[DFT (PBE)] NiWO₄ [P2/c, no. 13], no spin: V/N = 10.6 Å³/atom [experiment: NiWO4 (P2/c): volume 10.65 Å³/atom (diffraction)]